{"compound": "C₁₀H₈I₂N₂Pt", "space_group": "C2/c", "system": "at p = 2 GPa", "method": "rVV10", "remark": "doubtful: the cell may not be fully relaxed", "harmonic mean of the directional hole effective masses [m_0]": 2.531}
{"compound": "Ruddlesden-Popper Sr2TiO4", "space_group": "I4/mmm", "system": "+3% uniaxial strain along [110]", "method": "HSE03", "computed bandgap [eV]": 3.10, "measured": "unstrained Sr2TiO4 (I4/mmm): band gap = 3.25 eV (powder, photoelectrochemical photocurrent spectrum)"}
{"compound": "Mg₄CuPdGe₂", "space_group": "P6̄m2", "system": "+2% uniaxial strain parallel to [11̄00]", "method": "DFT (r2SCAN)", "lattice constant a [Å]": 4.386, "c-axis lattice parameter [Å]": 8.658, "density ρ [g/cm^3]": 4.824, "mean NN distance [Å]": 2.682, "shortest center-to-vertex distance in the Pd coordination polyhedron [Å]": 2.506, "longest Pd–neighbour distance in the first coordination sphere [Å]": 2.527}
{"compound": "Mn₂FeAs", "space_group": "F4̄3m", "system": "+0.5% uniaxial strain parallel to [111]", "method": "DFT (PBEsol)", "cell volume per atom [Å3/atom]": 11.2}